Q: What does PET-OMat-S (machine-learned potential) give for LaGa₂ (P6/mmm, no. 191) (+2% strain applied along the [11̄00] axis)?
A: The strain energy per atom is 3.461 meV/atom and the uniaxial stress (+ tensile, − compressive) is 2.298 GPa.

In experiments on C10H12O8 (P-1) at ambient pressure, the volume is 9.93 Å³/atom (295 K, diffraction).
Q: What does HSE06+D3(BJ) give for C10H12O8 (P-1) (at 1.5 GPa)?
A: The V/N is 8.8 Å^3/atom.

Q: What does r2SCAN+D3(BJ) give for HfNbPtS₆ (P3m1, no. 156)?
A: The DOS near E_F (about ±0.2 eV) is 0.260 states/eV per atom.

Q: What does PBE0 give for BaAgN (C2/c) (-1.2% uniaxial strain along [010])?
A: The calculated direct band gap is 1.800 eV.

Q: What does GGA-PBEsol give for CuTa₃Nb₂Ru₆ (P4mm, no. 99)?
A: The frequency of the lowest Γ-point optical mode (negative values denote imaginary frequencies) is 40.41 cm-1.

Task: estimate the GGA-PBEsol result for CuAg₅Sn₂ (Pm, no. 6).
Answer: V/N 17.5 Å^3/atom

Task: estimate the BEEF-vdW result for Co₃Si (P6₃/mmc, no. 194) (+3% strain applied along the [0001] axis).
Answer: V/N 10.7 Å^3/atom

Task: estimate the GGA-PBEsol result for Fe6PtPd (C2/m) (C2/m order).
Answer: heat of formation 0.03 eV/atom

Task: estimate the LDA (VWN) result for Ru3Ge (Fm-3m).
Answer: DOS near E_F (about ±0.2 eV) 1.593 states/eV per atom, mean Fermi velocity ⟨v_F⟩ 2.068 10⁵ m/s, spin polarization near the Fermi level 7.16 % and highest spin moment of any atom 0.602 Bohr magnetons

Task: estimate the LDA result for ZnAl₂HfN₄ (I4̄2m, no. 121).
Answer: Debye temperature Θ_D from the average sound velocity 501.5 K

Task: estimate the BEEF-vdW result for NbRuFeIn (F4̄3m, no. 216) (under biaxial strain of +3% in the (001) plane).
Answer: DOS near E_F (about ±0.2 eV) 0.303 states/eV per atom, mean Fermi velocity ⟨v_F⟩ 1.795 10⁵ m/s, strain energy per atom 26.56 meV/atom and average of the two in-plane principal stresses (tension taken as positive) 9.062 GPa

As measured, FeWO4 (P2/c) has a volume of 11.66 Å³/atom (diffraction).
Q: What does optB88-vdW give for ferberite (FeWO4) (P2/c)?
A: The V/N is 11.1 Å^3/atom.

Q: What does G0W0+BSE give for Li₆PO₅I (F4̄3m, no. 216)?
A: The E_b^exc of the direct-exciton ground state is 0.755 eV, the first bright exciton energy E_X is 7.674 eV and the n at 589 nm including e–h interaction is 1.761.

Q: What does SCAN+rVV10 give for AgCuCl6 (R-3) (at 1.5 GPa)?
A: The DOS near E_F (about ±0.2 eV) is 0.770 states/eV per atom.

Task: estimate the PBE+U result for FeMoO₃F₂ (Cmcm, no. 63).
Answer: magnetic moment 0.00 μB per atom

Q: What does PET-OMat-S (machine-learned potential) give for RuMo₂Si₂ (C2/m, no. 12)?
A: The G_H is 72.05 GPa, the E_VRH is 194.7 GPa, the Poisson's ratio ν_H in the Hill approximation is 0.351, the isotropic aggregate V_P is 6.233 km/s, the transverse sound velocity v_t of the polycrystalline aggregate is 2.987 km/s and the Debye temperature Θ_D from the average sound velocity is 411.4 K.

Task: estimate the HSE result for Mn₄PtPd₂Ni₃ (P4mm, no. 99) (remark: doubtful: it relaxed to a cell whose proportions differ from the given one's by over 8%).
Answer: magnetic moment 2.05 μB per atom

Q: What does BLYP give for Ca₂VO₄ (Pbam, no. 55) (ferromagnetic order)?
A: The hole eff. mass (directional harmonic avg.) is 3.006 m₀ and the highest spin moment of any atom is 0.987 Bohr magnetons.

Task: estimate the TPSS result for iron(II) pyrophosphate (Fe₂P₂O₇) (C2/m, no. 12) (+0.5% strain applied along the [010] axis).
Answer: magnetic moment 0.73 μB per atom

Task: estimate the PET-OMat-S (machine-learned potential) result for Ba2Ag2Pd2Sb3 (I-4m2).
Answer: elastic constant C44 20.01 GPa, Poisson's ratio ν_H in the Hill approximation 0.317, isotropic aggregate V_P 3.330 km/s, transverse sound velocity v_t of the polycrystalline aggregate 1.724 km/s and Debye temperature Θ_D from the average sound velocity 189.3 K

Q: What does mBEEF give for Sn₄S₃Te (Amm2, no. 38) (under biaxial strain of +1.6% in the (100) plane)?
A: The V/N is 28.0 Å^3/atom.

Q: What does PET-OMat-S (machine-learned potential) give for Cr₃WTi₂C₆ (C2/m, no. 12) (-3% strain applied along the [010] axis)?
A: The strain energy per atom is 10.64 meV/atom and the uniaxial stress (+ tensile, − compressive) is -12.18 GPa.

Task: estimate the GGA-PBEsol result for CuZnGa₂ (Cmcm, no. 63).
Answer: V/N 15.1 Å^3/atom

Q: What does LDA give for Ta4N5 (I4/m) (-1% biaxial strain in the (100) plane)?
A: The DOS near E_F (about ±0.2 eV) is 0.178 states/eV per atom.